Computed values

Within r²SCAN+D3(BJ), SrCaP4O8 (Cm) is found to have an atomic volume of 15.5 A^3/atom.

Within MACE-MPA-0 (machine-learned potential), Ru2NiCuAl2 (P4mm) is found to have an atomic volume of 12.9 A^3/atom.

AuTaS3 (Cmcm) (at 16 GPa) was studied in PBEsol, where its atomic volume equals 15.9 A^3/atom.

Within PBEsol, YIrP (P-6m2) is found to have an atomic volume of 18.4 A^3/atom.

Hf2Zr4MnSn2 (Amm2) was studied in MACE-MPA-0 (machine-learned potential) (remark: doubtful: it relaxed to a cell whose proportions differ from the given one's by over 8%), where its atomic volume equals 21.3 A^3/atom.

Within PET-OMat-S (machine-learned potential), copper germanium selenide (Cmc21) is found to have an atomic volume of 22.3 A^3/atom. In the lab, Cu2GeSe3 (Cc) shows a volume of 21.48 Å³/atom (293 K, diffraction).

Hg3Zn2Se5 (Cm) was studied in PET-OMat-S (machine-learned potential), where its atomic volume equals 27.7 A^3/atom.

Ti2CoAg (I4/mmm) was studied in r²SCAN (remark: doubtful), where its atomic volume equals 15.4 A^3/atom.

Within rVV10, LiTaO3 (Cmcm) is found to have an atomic volume of 14.2 A^3/atom. When LiTaO3 (R3c) is measured, the volume is 10.56 Å³/atom (diffraction).

ZrMnGe (I4/mmm) (+1.5% uniaxial strain along [001]) was studied in SevenNet-l3i5 (machine-learned potential), where its atomic volume equals 16.6 A^3/atom.

MgPdAu6 (I4/mmm) was studied in PET-OMat-S (machine-learned potential), where its atomic volume equals 17.5 A^3/atom.

IrAlO4 (I41md) was studied in PBEsol, where its atomic volume equals 9.8 A^3/atom.

Within HSE06+D3(BJ), monoclinic palladium diselenide is found to have an atomic volume of 19.6 A^3/atom. Experiment gives PdSe2 (Pbca) a volume of 21.20 Å³/atom (diffraction).

Within PET-OMat-S (machine-learned potential), UPtSn (P-62m) is found to have an atomic volume of 22.2 A^3/atom. Experimentally, UPtSn (F-43m) has a volume of 24.14 Å³/atom (diffraction).

Within PBEsol, Pd5CuAg4 (P4/mmm) is found to have an atomic volume of 15.0 A^3/atom.

LaTiNbO6 (P-31c) was studied in SevenNet-l3i5 (machine-learned potential), where its atomic volume equals 13.9 A^3/atom.